First-principles data

* Pu (plutonium) in Fddd, #70, +2.4% biaxial strain in the (010) plane: DFT-r2SCAN (remark: doubtful) cell length a 3.701 Å, c-axis length 7.027 Å
* BaCu2O2 in I41/amd, +2% uniaxial strain along [001]: DFT-PBEsol volume per atom 16.2 Å^3/atom; vs observed: unstrained BaCu2O2 (I41/amd): volume 16.48 Å³/atom (diffraction)
* Na$_{2}$SnMoN$_{4}$ in I-4, #82: DFT-PBEsol volume per atom 15.4 Å^3/atom
* La$_{4}$SiGeBr$_{4}$ in P2/m, #10, +3.6% shear strain between [100] and [010]: rev-vdW-DF2 (remark: doubtful: the gap is so narrow that the bands may be inverted) m$_{e}$* 0.26 m₀